DFT results

compound & space group & case & functional & remark & result & experiment \\
\hline
Al$_5$Cu$_3$NiPt & No. 8 & - & r2SCAN & - & formation enthalpy -0.5 eV per atom & - \\
Fe2Si & P-62m & - & PBEsol+DMFT & - & largest screened d-shell local moment in the paramagnetic phase 1.451 μB; maximum equal-time d-shell moment 2.119 μB; mass enhancement m*/m 2.899 & - \\
AuGaSeTe & R3m & - & PET-OMat-S (machine-learned potential) & doubtful: it includes the strain energy of another functional's geometry & formation enthalpy -0.1 eV per atom & - \\
V$_3$Ta$_5$ & No. 123 & - & PET-OMAD-S (machine-learned potential) & - & elastic modulus C$_{44}$ 22.42 GPa; Poisson's ratio (Voigt–Reuss–Hill average) 0.421; longitudinal wave velocity of the polycrystalline aggregate 3.906 km s⁻¹; transverse sound velocity v$_t$ of the polycrystalline aggregate 1.441 km s⁻¹; θ$_D$^el 193.6 K & - \\
Nb3Sb & Pm-3n & - & LAK & - & atomic volume 19 Å³/atom & volume 18.19 Å³/atom (diffraction) \\
Ta$_2$HgO$_6$ & No. 136 & (001)-plane biaxial strain: +3% & HSE06 & - & calculated smallest direct gap 3.743 eV; E$_{strain}$ 18.05 meV/atom; direction-averaged in-plane stress σ$_{ip}$ (positive for tension) 7.909 GPa & - \\
ReHfSe$_3$Te & No. 156 & - & LDA & - & magnetization M 0.1 μ_B/atom & - \\
Fe3Co2Ni7 & C2 & +2% biaxial strain in the (001) plane & LDA & - & calculated energy band gap 0.0 eV & - \\
Ga$_5$N$_2$As$_2$Sb & No. 8 & - & WC & doubtful: it includes the strain energy of another functional's geometry & formation enthalpy -0.2 eV per atom & - \\
RuTiHf$_2$ & No. 123 & (001)-plane biaxial strain: -0.75% & r2SCAN & - & lattice parameter a 3.200 Å; unit cell dimension c 7.081 Å; theoretical density 11.59 g/cc; average nearest-neighbour interatomic distance 2.826 Å; shortest Hf–neighbor distance in the first coordination shell 2.777 Å; maximum distance from Hf to its first-shell neighbors 3.222 Å & - \\
CuAgNa$_2$Te$_2$ & No. 187 & - & PBEsol & - & bulk modulus B 33 GPa & - \\
Al$_4$Ga$_3$As$_6$Sb & No. 44 & - & BLYP & - & calculated energy band gap 0.9 eV & - \\
Fe2Te3 & R-3 & - & PBEsol+SOC & - & maximum spin magnetic moment on a single atom 2.082 μB; magnitude of the largest atomic orbital magnetic moment 0.088 μB & - \\
Co2NiIn3 & I4/mmm & I4/mmm order with 67% unlike pairs & MACE-MPA-0 (machine-learned potential) & - & atomic volume 15 Å³/atom & - \\
BiAgS & No. 1 & - & BEEF-vdW & - & atomic volume 28 Å³/atom & - \\
Nb$_2$Cu$_2$O$_7$ & No. 12 & - & PBEsol & - & atomic volume 13 Å³/atom & - \\